First-principles data

BEEF-vdW gives chalcopyrite CuGaTe$_2$ a ΔH$_f$ of -0.3 eV/atom. In the lab, CuGaTe2 (I-42d) shows a formation enthalpy of -168.2 kJ/mol, or -0.4358 eV/atom.
HSEsol gives orthorhombic ScSI in Pmmn a ΔH$_f$ of -1.9 eV/atom.
LAK predicts that Ag2MoI4O14 in C2/c has a ΔH$_f$ of -0.7 eV/atom.
PBE predicts that monoclinic Gd(NO$_3$)(OH)$_2$ in P2$_1$ has a ΔH$_f$ of -1.5 eV/atom.
PBEsol gives Heusler Co$_2$MnGe a ΔH$_f$ of -0.2 eV/atom. Experimentally, it has a formation enthalpy of -126.4 kJ/mol (powder, 298 K, high-temperature direct synthesis calorimetry).
PBE predicts that C15 ZrMo$_2$ has a ΔH$_f$ of -0.1 eV/atom. Experimentally, it has a formation enthalpy of -17.4 kJ/mol (powder, high-temperature direct synthesis calorimetry).
SCAN gives trigonal Pd$_3$P$_2$S$_8$ in P-3m1 a ΔH$_f$ of -0.4 eV/atom.
r2SCAN, corrected for spin-orbit coupling predicts that CoTa2O6 in P42/mnm has a ΔH$_f$ of -2.7 eV/atom.
SCAN predicts that hP12-WB$_2$ in P6$_3$/mmc has a ΔH$_f$ of -0.3 eV/atom.
SCAN gives olivine-type Mg$_2$GeSe$_4$ a ΔH$_f$ of -1.0 eV/atom.
HSEsol predicts that cubic RbBH$_4$ in F-43m has a ΔH$_f$ of -0.4 eV/atom. Experiment gives RbBH4 (face-centred cubic, Fm-3m) a formation enthalpy of -59 kcal/mol (298 K).
PBEsol predicts that orthorhombic BeSiN2 in Pna21 has a ΔH$_f$ of -1.3 eV/atom.
r2SCAN+rVV10 gives tetragonal ZrAu$_2$ in I4/mmm a ΔH$_f$ of -0.6 eV/atom.
SCAN predicts that goslarite (ZnSO$_4$·7H$_2$O) has a ΔH$_f$ of -1.2 eV/atom. Experiment gives ZnSO4·7H2O (P212121) a formation enthalpy of -3077 kJ/mol for ZnSO4(H2O)7 (orthorhombic).
MS2 gives KAsSe2 in Cc a ΔH$_f$ of -0.7 eV/atom.
r2SCAN gives helvine (Be$_3$Mn$_4$Si$_3$O$_{12}$S) a ΔH$_f$ of -2.6 eV/atom.